We ran BLYP on Au2RbCsH6 [I-4m2, No. 119] and found that its cell volume per atom is 20.7 Å^3/atom.
We ran MS-PBEl on Ga2CuSc [R-3m, No. 166] and found that its cell volume per atom is 17.0 Å^3/atom.
We ran PBEsol+D3(BJ) on wurtzite zinc monoselenide [P63mc, No. 186] and found that its cell volume per atom is 21.7 Å^3/atom. Experimentally, it has a volume of 22.39 Å³/atom (diffraction).
We ran rVV10 on InSb3Se2Te4 [R3m, No. 160] and found that its cell volume per atom is 31.7 Å^3/atom.
We ran PET-OMAD-S (machine-learned potential) on HgPbSTe [Pmm2, No. 25] and found that its cell volume per atom is 34.6 Å^3/atom.
When Li2Sr [P6/mmm, No. 191] is calculated with SevenNet-0 (machine-learned potential), the cell volume per atom is 33.9 Å^3/atom.
We ran DFT-HSE06 on BaIrSnO6 [P312] (remark: not the ground state) and found that its cell volume per atom is 15.7 Å^3/atom.
We ran DFT-r2SCAN on Al5MoTi2 [Pmmm, No. 47] and found that its cell volume per atom is 15.5 Å^3/atom.
We ran DFT-r2SCAN on Mg4Cd3S6Se [R3m, No. 160] and found that its cell volume per atom is 24.3 Å^3/atom.
When Ga3NAs2 [P3m1, No. 156] (biaxially strained by +2.4% in the (10-10) plane) is calculated with DFT-r2SCAN, the cell volume per atom is 19.4 Å^3/atom.
We ran OFR2 on GaLiSSe [I212121, No. 24] and found that its cell volume per atom is 21.1 Å^3/atom.
When NbTaAsP3 [Cm, No. 8] is calculated with DFT-PBEsol, the cell volume per atom is 16.1 Å^3/atom.